Simulation summary

Experiment gives InS (orthorhombic, Pnnm) a band gap of 1.9 eV. InS (C2/m) was studied in r²SCAN0, where its theoretical bandgap equals 2.31 eV.

AlAsInP (Pmm2) was studied in HSE06, where its theoretical bandgap equals 1.84 eV.

Ga3InS2Se2 (P3m1) (pressurized to 3 GPa) was studied in PBE+D3, where its theoretical bandgap equals 1.01 eV.

Within PBE, GePd4Si (Pmmn) (pressurized to 2 GPa) is found to have a theoretical bandgap of 0.00 eV.

O4Rb4Sn (P-1) (under uniaxial strain of +1% in the [100] direction) was studied in PBE, where its theoretical bandgap equals 2.17 eV.

In the lab, unstrained LiInO2 (tetragonal, I41/amd) shows a band gap of 4.0 eV (powder, UV-vis diffuse reflectance). Within HSE06@PBE, LiInO2 (lithium indium oxide) (I41/amd) (biaxial ε∥ = +1.2%, (001) plane) is found to have a theoretical bandgap of 3.32 eV.

In the lab, unstrained AlSb (F-43m) shows a band gap of 1.6 eV (300 K). wurtzite aluminum antimonide (biaxial ε∥ = +0.5%, (11-20) plane) was studied in HSE06@PBE, where its theoretical bandgap equals 1.57 eV.

AsCe2O2 (I4/mmm) was studied in PBEsol, where its theoretical bandgap equals 0.00 eV.

GeInS7Sb3 (P3m1) was studied in B3LYP, where its theoretical bandgap equals 1.47 eV.

GeSb2SnTe5 (Cm) (ε = +2% along [001], all other strain components zero) was studied in HSE03, where its theoretical bandgap equals 0.00 eV.

Within PBE, Hf3O8Zr (Pmm2) (under uniaxial strain of +3% in the [010] direction) is found to have a theoretical bandgap of 4.29 eV.

Within LDA, CdPb2Sn2Te5 (P4mm) is found to have a theoretical bandgap of 0.00 eV.

Br3Cl3Sc2 (R3) was studied in HSE06, where its theoretical bandgap equals 4.41 eV.

Within SCAN, GaIn3O6 (R3) (-2.4% biaxial (0001) strain at constant perpendicular cell length) is found to have a theoretical bandgap of 2.37 eV.

Within PBE0@PBE, HfPtSi (F-43m) (biaxial ε∥ = +2%, (110) plane) is found to have a theoretical bandgap of 1.83 eV.

Within r²SCAN+rVV10, MoSSe3W (P3m1) is found to have a theoretical bandgap of 0.56 eV.

zinc-blende SnC (F-43m) was studied in r²SCAN, where its theoretical bandgap equals 1.04 eV.

In the lab, SnO2 (phase not stated) shows a band gap of 3.5 eV (approximate value, undoped n-type). anatase-type tin dioxide (I41/amd) (under uniaxial strain of +1% in the [001] direction) was studied in PBE0@PBE, where its theoretical bandgap equals 4.19 eV.

Ti2VS4Se2 (P3m1) was studied in r²SCAN, where its theoretical bandgap equals 0.00 eV.

Hf2WMo3N6 (P3m1) (-0.8% uniaxial strain along [0001]) was studied in r²SCAN, where its theoretical bandgap equals 0.00 eV.

C6Si5Sn (P3m1) was studied in HSE06, where its theoretical bandgap equals 1.57 eV.

Experimentally, MgTa2O6 (P42/mnm) has a band gap of 4.28 eV (absorption edge in optical transmission). Within PBE, MgTa2O6 (magnesium tantalate) (P42/mnm) is found to have a theoretical bandgap of 2.84 eV.

Within PBE+U, ZnSn3O4 (P4mm) (at 3 GPa) is found to have a theoretical bandgap of 0.38 eV.

Within vdW-DF-cx, AlAuClP (R3m) is found to have a theoretical bandgap of 0.00 eV.